First-principles data

K2SnGeBr6 in R3 by SCAN+rVV10 -> theoretical smallest direct gap 1.194 eV
Hf1 Mo1 P1 in P-62m, #189, in the unit cell of HfTiP by PBEsol -> theoretical band gap 0.00 eV
CuTlI4 in I-4 by PBEsol -> formation energy -0.44 eV per atom
O6 Pb1 S1 Sr1 in P312, #149 by LDA (remark: without LO-TO splitting) -> highest zone-center phonon frequency 722 cm⁻¹
strontium monosilicide in Pnma, #62 by r2SCAN -> density of states within about 0.2 eV of the Fermi level 0.251 states/eV per atom
Hf3 Se5 Te1 in P31m, #157 by rVV10 (remark: without LO-TO splitting) -> highest zone-center phonon frequency 201 cm⁻¹
greenockite (cadmium sulfide), -0.75% [1-100] uniaxial strain by PET-OMAD-S (machine-learned potential) (remark: without LO-TO splitting) -> highest zone-center phonon frequency 295 cm⁻¹ [measured: CdS (F-43m): highest zone-centre phonon 246 cm⁻¹ (film, 4.1 nm, 100 K, in situ resonant Raman)]
YIn2Ga2 in I4/mmm by HSE06 -> density of states within about 0.2 eV of the Fermi level 0.345 states/eV per atom